Calculated properties

CsUNbO6 (P21/c) | DFT (r2SCAN) | mean atomic volume: 19 A^3/atom; vs experiment: volume = 18.50 Å³/atom (diffraction)
rhombohedral AgAsS2 (#166) | DFT (PBE) | mean atomic volume: 19 A^3/atom; vs experiment: AgAsS2 (R-3): volume = 21.44 Å³/atom (diffraction)
rhombohedral HfBe6B6 (#166) | DFT (r2SCAN) | mean atomic volume: 9 A^3/atom
B7O9F3 (C2) | DFT (PBE) | mean atomic volume: 28 A^3/atom
monoclinic NaCaSbO4 (#10) | DFT (r2SCAN) | mean atomic volume: 13 A^3/atom
ScMgSi (I4/mmm) | DFT (r2SCAN) | mean atomic volume: 19 A^3/atom
cubic Rb2NaRhF6 (#225) | r2SCAN+rVV10 | mean atomic volume: 15 A^3/atom; vs experiment: volume = 15.31 Å³/atom (diffraction)
monoclinic Cs4MnS4 (#10) | DFT (r2SCAN) | mean atomic volume: 37 A^3/atom
triclinic Li3Cr2O5 (#1) | r2SCAN+U | mean atomic volume: 8 A^3/atom
post-perovskite Fe2O3 | r2SCAN+U | mean atomic volume: 10 A^3/atom; vs experiment: Fe2O3 (R-3c): volume = 10.06 Å³/atom (diffraction)
triclinic Pb2AuReO6 (#2) | DFT (r2SCAN) | mean atomic volume: 19 A^3/atom
orthorhombic CsAgCl2 | r2SCAN+rVV10 | mean atomic volume: 29 A^3/atom; vs experiment: volume = 29.84 Å³/atom (diffraction)
cubic Ba2BiMnO6 (#225) | r2SCAN+U | mean atomic volume: 14 A^3/atom
orthorhombic Mn(NH3)2S (#44) | r2SCAN+rVV10 | mean atomic volume: 10 A^3/atom
tetragonal V4FeB2P (#140) | DFT (r2SCAN) | mean atomic volume: 11 A^3/atom
SrGeP2 (Pna21) | r2SCAN+rVV10 | mean atomic volume: 25 A^3/atom